Simulation summary

Compound, Space group, System, Functional, Remark, Result, experiment
Ba3P2O8, R-3m, +4.5% shear strain between [1-100] and [11-20], GLLB-SC, -, computed lowest direct band-gap energy E_dir 9.404 eV, -
ordered CdS0.25Se0.75, "Pm, no. 6", (001)-plane biaxial strain: +0.8%, HSE, -, computed lowest direct band-gap energy E_dir 1.586 eV; strain energy 0.835 meV atom⁻¹; mean in-plane normal stress in the tension-positive convention 0.594 GPa, -
B3 beryllium telluride, -, "+1.12% shear, axes [110] and [001]", HSE, -, computed lowest direct band-gap energy E_dir 4.377 eV, "unstrained BeTe (zinc blende, F-43m): smallest direct gap 4.1 eV (300 K, optical reflection)"
ordered MgS0.2Se0.8, "R3m, no. 160", -, HSE, -, computed lowest direct band-gap energy E_dir 3.626 eV, -
ordered Sc0.5In0.5N, "I41/amd, no. 141", at 10 GPa, r²SCAN, -, computed lowest direct band-gap energy E_dir 2.504 eV, -
As1 Hg1 I3 Zn2, "Pm, no. 6", (010)-plane biaxial strain: +0.8%, HSE, -, computed lowest direct band-gap energy E_dir 1.573 eV; strain energy 0.435 meV atom⁻¹; mean in-plane normal stress in the tension-positive convention 0.241 GPa, -
cesium mercury tin selenide (Cs2HgSnSe4), "I-4, no. 82", -, HSE, -, computed lowest direct band-gap energy E_dir 1.766 eV, -
Cl6 Ge1 K2 Sr1, "R3, no. 146", -, BLYP, -, computed lowest direct band-gap energy E_dir 4.052 eV, -
CdZnSSe, Pmm2, +1.2% biaxial strain in the (001) plane, r²SCAN, -, computed lowest direct band-gap energy E_dir 1.469 eV, "Cd0.5Zn0.5S0.5Se0.5 (wurtzite, P63mc): band gap 2.43 eV (film, 300 K, optical transmission)"
t-zirconium dioxide, -, "+3% shear, axes [100] and [001]", DD-RSH-CAM+SOC, -, computed lowest direct band-gap energy E_dir 6.892 eV, "ZrO2 (tetragonal, P42/nmc): smallest direct gap 5.87 eV (film, nanostructure, 5 nm layers in Al2O3 nanolaminate, Al2O3 absorption subtracted, optical transmission and reflection)"
radium platinum bromide (RaPtBr6), "R-3m, no. 166", -, PBE0-1/3, -, computed lowest direct band-gap energy E_dir 3.352 eV, -
Bi1 Cs1 K1 Sc1 Se4, "P2/m, no. 10", -, r²SCAN, -, computed lowest direct band-gap energy E_dir 2.052 eV, -
In5As4Sb, I-4m2, -, HSE, -, computed lowest direct band-gap energy E_dir 0.210 eV, -
Li-Zr-Rh-Sn compound LiZrRhSn, "F-43m, no. 216", "(001) plane strained biaxially by -2.25%, remaining dimensions unchanged", WC, -, computed lowest direct band-gap energy E_dir 1.766 eV, -
ZrIrZnIn, F-43m, +1% uniaxial strain along [110], LAK, doubtful: the gap is so narrow that the bands may be crossed or inverted, computed lowest direct band-gap energy E_dir 1.013 eV, -
As2 Ba1 O11 Ta2, "R-3m, no. 166", (11-20)-plane biaxial strain: -1.2%, evGW@r²SCAN, -, computed lowest direct band-gap energy E_dir 5.686 eV, -
indium gallium aluminum antimonide (InGa2Al3Sb6), "P3m1, no. 156", -, HSEsol, -, computed lowest direct band-gap energy E_dir 0.787 eV, -
CoNbO3, R-3, -, HSE, -, computed lowest direct band-gap energy E_dir 1.775 eV; largest on-site spin moment 2.451 μB, -
Al1 B2 Ba1 Ga1 O7, "R3, no. 146", +1.2% [11-20] uniaxial strain, rMGGAC, -, computed lowest direct band-gap energy E_dir 5.362 eV, -
cesium copper cadmium selenide (CsCuCdSe2), "Cmme, no. 67", -, GGA-PBEsol, -, computed lowest direct band-gap energy E_dir 1.897 eV, -
thortveitite (scandium disilicate), "C2/m, no. 12", +1% [001] uniaxial strain, HSE, -, computed lowest direct band-gap energy E_dir 6.561 eV, -
Mg1 Pb3 Se2 Te2, "R3m, no. 160", (10-10)-plane biaxial strain: -1%, HSE, -, computed lowest direct band-gap energy E_dir 1.044 eV; strain energy 1.408 meV atom⁻¹; mean in-plane normal stress in the tension-positive convention -0.771 GPa, -
Ge1 Pb3 Se4, "P4/mmm, no. 123", keeping the Pb3SnSe4 lattice, GGA-PBEsol, doubtful: the gap is so narrow that the bands may be crossed or inverted, computed lowest direct band-gap energy E_dir 0.090 eV, -
GeB2ZrS3O3, P1, -, HSE, -, computed lowest direct band-gap energy E_dir 3.216 eV; polycrystalline shear modulus in the Voigt-Reuss-Hill approximation 19.90 GPa; polycrystalline Young's modulus (Hill) 52.06 GPa; polycrystalline Poisson's ratio ν (Hill average) 0.308; aggregate compressional wave velocity VP 4.811 km/s; shear sound speed (polycrystalline) 2.535 km/s, -
cesium thallium chloride (Cs2TlCl3), "Immm, no. 71", "(001) plane strained biaxially by +1.5%, remaining dimensions unchanged", SCAN0, -, computed lowest direct band-gap energy E_dir 6.082 eV, -
Ge2 In1 O7 Y1, "C2, no. 5", -, LDA, -, computed lowest direct band-gap energy E_dir 2.895 eV, -
K2 Li1 Na1 S1 Se1, "Pmm2, no. 25", (100)-plane biaxial strain: +1%, r²SCAN, -, computed lowest direct band-gap energy E_dir 3.084 eV, -
PbGeO4, Pnc2, -, N12-SX, -, computed lowest direct band-gap energy E_dir 1.888 eV, -
beta-tellurium trioxide, -, +1.6% [0001] uniaxial strain, GW (G0W0 from HSE06), -, computed lowest direct band-gap energy E_dir 3.775 eV, -
magnesium indium tin nitride (MgIn2SnN4), "I-42m, no. 121", -, N12, -, computed lowest direct band-gap energy E_dir 0.413 eV, -
Mg5Se2Te3, I-4m2, -, r²SCAN, -, computed lowest direct band-gap energy E_dir 2.841 eV, -
Ba3 Bi1 N1, "P63/mmc, no. 194", keeping the Ba3NSb lattice, HISS, -, computed lowest direct band-gap energy E_dir 1.679 eV, -